| Compound | Symmetry | Case | Theory | Remark | Result | experimental value |
|---|---|---|---|---|---|---|
| Ba$_{5}$SrAuScHf$_{2}$Ti$_{2}$O$_{18}$ | Cm, #8 | - | HSE06 | - | theoretical bandgap energy 3.07 eV | - |
| ScHf2N | P2/m | - | r2SCAN | - | E$_{form}$ -1.09 eV/atom | - |
| Y2MoN4 | P21/c | - | r2SCAN | - | D$_{calc}$ 5.59 g/cm3; energy relative to the most stable decomposition products -20 meV atom⁻¹; cohesion energy 6.09 eV/atom | - |
| Ta$_{2}$B$_{2}$C | P$\bar{6}$m2, #187 | (10$\bar{1}$1) surface | r2SCAN | - | γ$_{surf}$ 3.07 J/m² | - |
| SrCaScRuO6 | P21 | (100) surface | r2SCAN | - | γ$_{surf}$ 1.39 J/m² | - |
| ScRu3Au | Cm | - | the learned potential PET-MAD, at its own relaxed structure and not DFT's | - | equilibrium volume predicted by a machine-learned interatomic potential 15.88 Å³/atom; MLFF-predicted E$_{form}$ after MLFF relaxation -0.285 eV/atom; formation energy with respect to competing phases, with relaxations and energies from the same ML interatomic potential 112 meV atom⁻¹ | - |
| Sn$_{3}$Ge$_{5}$ | P$\bar{3}$, #147 | - | r2SCAN | - | E$_{form}$ 0.06 eV/atom | - |
| CuAuCrO$_{5}$ | Pna2$_{1}$, #33 | - | r2SCAN+U | - | volume 14.7 Å³/atom | - |
| Ba$_{2}$Mn$_{2}$Ni$_{5}$ZnGe$_{2}$As$_{2}$ | I4/mmm, #139 | - | r2SCAN | - | E$_{form}$ -0.53 eV/atom | - |
| CuZnV$_{2}$O$_{6}$ | C2/c, #15 | - | r2SCAN+U | - | D$_{calc}$ 4.48 g/cm3; energy relative to the most stable decomposition products 37 meV atom⁻¹ | - |
| LaSnTaO$_{6}$ | Pc, #7 | - | r2SCAN+rVV10 | - | volume 13.1 Å³/atom | - |
| Zn$_{3}$AlSb$_{3}$ | P4$_{2}$/nmc, #137 | - | r2SCAN+rVV10 | - | E$_{form}$ -0.04 eV/atom | - |
| Mg$_{6}$As | Pm, #6 | - | r2SCAN | - | net spin moment 0.00 Bohr magnetons per atom | - |
| strontium carbide | C2/m, #12 | - | diffusion Monte Carlo on cohesion (with LDA's fixed nodes) | - | cohesive energy E$_{coh}$ from diffusion quantum Monte Carlo 5.82 eV/atom | - |
| Y2RuO6 | C2/c | - | r2SCAN+rVV10 | - | net spin moment 0.00 Bohr magnetons per atom | - |
| GdIn$_{2}$O$_{4}$ | P31m, #157 | - | r2SCAN | - | D$_{calc}$ 7.17 g/cm3; energy relative to the most stable decomposition products 64 meV atom⁻¹; cohesion energy 5.25 eV/atom; electronic DOS g(E$_{F}$) 0.05 per eV per atom | - |
| FeCo$_{5}$Ga$_{6}$ | Immm, #71 | - | r2SCAN | - | G 89 GPa; Young modulus 226 GPa | - |
| NiBe$_{3}$O | P$\bar{4}$m2, #115 | - | r2SCAN | the magnetic order is undecided | maximum local moment m$_{max}$ 0.37 Bohr magnetons; net magnetization 0.07 T; Fermi-level spin polarization magnitude 14 %; FM stabilisation energy against the most favourable competing order -1 meV per magnetic atom | - |
| Y2CuTe4 | Fd-3m | - | r2SCAN | - | E$_{form}$ -1.15 eV/atom | - |
| Ba$_{2}$Fe$_{3}$PdAs$_{4}$ | P4$_{2}$/mcm, #132 | - | r2SCAN | - | maximum local moment m$_{max}$ 2.99 Bohr magnetons; net magnetization 0.12 T; Fermi-level spin polarization magnitude 49 %; FM stabilisation energy against the most favourable competing order -243 meV per magnetic atom | - |
| Au$_{3}$SbSe$_{4}$ | P2$_{1}$/m, #11 | - | r2SCAN+rVV10 | - | volume 23.9 Å³/atom | - |
| PrCoSnH$_{2}$ | P6$_{3}$/mmc, #194 | - | r2SCAN | 4f levels left out | theoretical bandgap energy 0.00 eV | - |
| calomel (mercurous chloride) | - | - | r2SCAN | - | volume 28.2 Å³/atom | volume = 27.35 Å³/atom (diffraction) |
| SiTeI$_{2}$ | Pna2$_{1}$, #33 | - | r2SCAN | - | net spin moment 0.00 Bohr magnetons per atom | - |
| Ti$_{3}$Ni$_{2}$Al | Fd$\bar{3}$m, #227 | - | r2SCAN | - | maximum local moment m$_{max}$ 0.31 Bohr magnetons; net magnetization 0.21 T; Fermi-level spin polarization magnitude 47 %; FM stabilisation energy against the most favourable competing order 10 meV per magnetic atom | - |
| KScIn$_{2}$F$_{6}$ | Fm$\bar{3}$m, #225 | - | HSE06 | - | theoretical direct band gap 4.77 eV | - |
| Zr$_{2}$CO$_{6}$ | P$\bar{1}$, #2 | - | r2SCAN+rVV10 | - | net spin moment 0.00 Bohr magnetons per atom | - |
| LaTh$_{2}$Mn$_{3}$C$_{6}$ | Amm2, #38 | - | r2SCAN | - | D$_{calc}$ 8.15 g/cm3; energy relative to the most stable decomposition products 15 meV atom⁻¹; cohesion energy 6.23 eV/atom; electronic DOS g(E$_{F}$) 0.24 per eV per atom | - |
| CuAl2-type dichromium boride | - | - | r2SCAN | - | B$_{0}$ 314 GPa | - |
| TlPbOF | Pbcm | - | r2SCAN+rVV10 | - | D$_{calc}$ 9.34 g/cm3; cohesion energy 3.87 eV/atom | - |
| Cu$_{2}$Hf$_{2}$O$_{5}$ | C2/m, #12 | - | r2SCAN | - | net spin moment 0.00 Bohr magnetons per atom | - |
| LuCoC | P42/mmc | (101) surface | PBEsol | - | γ$_{surf}$ 1.95 J/m² | - |